Calculated properties

1. NaGd4H3Br8 (space group Pm): DFT (r2SCAN) K_0 21 GPa
2. NiP2Se7 (space group C2): r2SCAN+rVV10 maximum local magnetic moment 1.33 μ_B, spontaneous magnetization 0.00 T, min(E_non-FM) − E_FM -24 meV per magnetic atom
3. Cu3Si3B2 (space group P1), NSP calculation: DFT (r2SCAN) theoretical band gap E_g 0.00 eV
4. Zr3Co3GaGe2 (space group P-62m): DFT (r2SCAN) enthalpy of formation -0.65 eV/atom
5. Cr2VO5 (space group P2/c): r2SCAN+U (remark: the magnetic order is undecided) maximum local magnetic moment 2.46 μ_B, min(E_non-FM) − E_FM 0.0 meV per magnetic atom
6. Li3Ni2As2Cl (space group I4/mmm): DFT (r2SCAN) cell volume per atom 15.7 Å3/atom
7. RhIn2 (space group Fm-3m): DFT (r2SCAN) theoretical density 8.75 g cm⁻³, formation energy with respect to competing phases 38 meV atom⁻¹, cohesion energy 3.82 eV/atom, electronic density of states at the Fermi level N(E_F) 0.49 per eV per atom
8. Cs2PtI4Cl2 (space group C2/m): the RPA on the volume (on r2SCAN's orbitals) volume in the random-phase approximation 37.70 Å3/atom
9. TiMn7Co16Si8 (space group Fm-3m): DFT (r2SCAN) K_0 234 GPa
10. Ti2Zn3Sn (space group Amm2): DFT (r2SCAN) cell volume per atom 16.2 Å3/atom
11. CsCl-type VRu, (210) face: DFT (r2SCAN) E_vac − E_F 4.19 eV
12. VPS3 (space group C2/m): r2SCAN+rVV10 maximum local magnetic moment 2.23 μ_B, spontaneous magnetization 0.00 T, min(E_non-FM) − E_FM -283 meV per magnetic atom
13. Gd2Nb2O7 (space group Fd-3m): r2SCANh theoretical min. direct gap 1.31 eV, theoretical density 7.25 g cm⁻³
14. YSc2Ge (space group P21/m): DFT (r2SCAN) enthalpy of formation -0.53 eV/atom
15. V2MoSe6 (space group P63/mmc): vdW-DF-cx theoretical density 6.33 g cm⁻³, electronic density of states at the Fermi level N(E_F) 0.41 per eV per atom
16. KBe4P3 (space group P-43m), (211) face: DFT (r2SCAN) surface formation energy 0.43 J m-2
17. Ir2MnSn (space group I4/mmm): DFT (r2SCAN) magnetization M 0.00 μ_B/atom
18. Ti2V5Ga (space group Fm-3m): DFT (r2SCAN) (remark: the magnetic order is undecided) maximum local magnetic moment 1.60 μ_B, spontaneous magnetization 0.13 T, magnitude of the spin polarisation of the Fermi-level density of states 28 %
19. Li2WTcO6 (space group R3): r2SCAN+U cell volume per atom 10.8 Å3/atom
20. Ag5S3 (space group P21): r2SCAN+rVV10 enthalpy of formation -0.08 eV/atom
21. TbFeSi (space group Pnma): DFT (r2SCAN) (remark: 4f moments left out) magnetization M 0.00 μ_B/atom; vs lab value: TbFeSi (PbFCl type, P4/nmm): saturation moment per atom = 1.37 μB
22. MoO2 (space group Fm-3m): r2SCAN+U cell volume per atom 10.0 Å3/atom; vs lab value: MoO2 (P21/c): volume = 10.96 Å³/atom (diffraction)
23. Ag3Sn5Bi2 (space group P-3m1): r2SCAN+rVV10 cell volume per atom 25.9 Å3/atom
24. HfNbCu2 (space group Pccm): DFT (r2SCAN) cell volume per atom 15.7 Å3/atom
25. ZnGa2GeP4 (space group I-4): DFT (r2SCAN) theoretical density 4.15 g cm⁻³, formation energy with respect to competing phases 8 meV atom⁻¹, cohesion energy 3.47 eV/atom
26. Cr6Pt (space group C2/m): DFT (r2SCAN) theoretical density 8.09 g cm⁻³, formation energy with respect to competing phases 304 meV atom⁻¹, cohesion energy 3.63 eV/atom, electronic density of states at the Fermi level N(E_F) 0.51 per eV per atom
27. Cs2Ga6Ge3Te14 (space group P-3m1), (20-21) face: r2SCAN+rVV10 surface formation energy 0.39 J m-2
28. Sc2Te2S (space group Fdd2): r2SCAN+rVV10 cell volume per atom 26.7 Å3/atom
29. AuTaSbS5 (space group P4/nmm): r2SCAN+rVV10 magnetization M 0.00 μ_B/atom
30. Zn3TeO6 (space group R3): r2SCAN, harmonic frequency of the lowest-lying optic mode at the Brillouin-zone centre (r²SCAN, imaginary taken as negative) 101 cm^-1, r2SCAN frequency of the highest-lying Γ phonon before the LO-TO correction 697 cm^-1, minimum r2SCAN phonon frequency at cell-doubling zone-boundary points (negative if imaginary) 70 cm^-1, most negative vibrational frequency with the r2SCAN meta-GGA (0 if all frequencies are real) 0 cm^-1, highest lattice vibrational frequency from the r2SCAN meta-GGA 720 cm^-1, r²SCAN mean phonon frequency 348 cm^-1
31. Co4Ga (space group R-3m): DFT (r2SCAN) theoretical density 8.91 g cm⁻³, formation energy with respect to competing phases 10 meV atom⁻¹, cohesion energy 4.41 eV/atom, electronic density of states at the Fermi level N(E_F) 0.70 per eV per atom
32. Au2Ga2SiO4 (space group P-1), NSP calculation: DFT (r2SCAN) enthalpy of formation -1.65 eV/atom